Calculated properties

With vdW-DF3-opt2, we obtain for NbAl intermetallic in Cmcm an average volume per atom of 17 Å^3/atom.
Calculations on CsH2N in Cm with HISS+SOC yield an average volume per atom of 19 Å^3/atom.
Calculations on Na2Ga2S2TeSe in Pm with PBEsol0 yield an average volume per atom of 27 Å^3/atom.
Calculations on LaRuIrP₂ (lanthanum ruthenium iridium phosphide) in I4̄m2 with SCAN+rVV10 yield an average volume per atom of 18 Å^3/atom.
Calculations on ScInN₂ (scandium indium nitride) in Pmmn with PET-OMAD-S (machine-learned potential) yield an average volume per atom of 12 Å^3/atom.
Calculations on AuClI₂Li₄ in P2/m with MACE-MPA-0+D3(BJ) (machine-learned potential) yield an average volume per atom of 22 Å^3/atom.
With PET-OMat-S (machine-learned potential), we obtain for LiIO3 in P63 an average volume per atom of 14 Å^3/atom. In experiments on it, the volume is 13.44 Å³/atom (diffraction).
Calculations on Ba₂Se₅Si in Cm with HISS yield an average volume per atom of 31 Å^3/atom.
With TM, we obtain for MoCd₄ intermetallic in Im3̄m an average volume per atom of 26 Å^3/atom.
Calculations on Ir₄P₄STe₃ in R3 with DFT (PBEsol) yield an average volume per atom of 17 Å^3/atom.
Calculations on NaSc₂BiO₆ (sodium scandium bismuth oxide) in R3 (P = 4 GPa) with revPBE0+SOC yield an average volume per atom of 12 Å^3/atom.
With DFT (PBEsol), we obtain for Ta₂Ni₃Rh intermetallic in R3̄m an average volume per atom of 13 Å^3/atom.
Calculations on Ni₂Sn₃ intermetallic in P6₃/mmc with DFT (PBEsol) yield an average volume per atom of 18 Å^3/atom.
Calculations on titanium dioxide-II in Pbcn (ε_biax = -0.5% in the (001) plane) with MACE-MPA-0 (machine-learned potential) yield an average volume per atom of 11 Å^3/atom. Experiment gives unstrained TiO2 (P42/mnm) a volume of 10.41 Å³/atom (diffraction).
With SevenNet-0 (machine-learned potential), we obtain for La₂AuZnSi₂ (lanthanum gold zinc silicide) in P6̄m2 an average volume per atom of 23 Å^3/atom.
With r2SCAN meta-GGA, we obtain for CdAs2PbO6 in R3 an average volume per atom of 17 Å^3/atom.
With r2SCAN meta-GGA, we obtain for ZrTi₅W₂Zn₄ intermetallic in I4/mmm an average volume per atom of 16 Å^3/atom.
With r2SCAN meta-GGA, we obtain for CaMgLaAg intermetallic in P4mm an average volume per atom of 29 Å^3/atom.
Calculations on KRhTe₂ (potassium rhodium telluride) in C2/m with DFT (PBEsol) yield an average volume per atom of 27 Å^3/atom.
Calculations on AsGa₆P₃Sb₂ in P1 with PET-MAD-S 1.6+D3(BJ) (machine-learned potential) yield an average volume per atom of 23 Å^3/atom.
With r2SCAN+SOC, we obtain for CaAuZn₃ intermetallic in I4mm an average volume per atom of 19 Å^3/atom.
Calculations on antifluorite rubidium telluride in Fm3̄m with mBEEF yield an average volume per atom of 53 Å^3/atom.
Calculations on MgHgS₂ (magnesium mercury sulfide) in R3̄m (P = 4 GPa) with r2SCAN meta-GGA yield an average volume per atom of 22 Å^3/atom.
With DFT (PBEsol), we obtain for AuBSe2 in I-42d an average volume per atom of 19 Å^3/atom.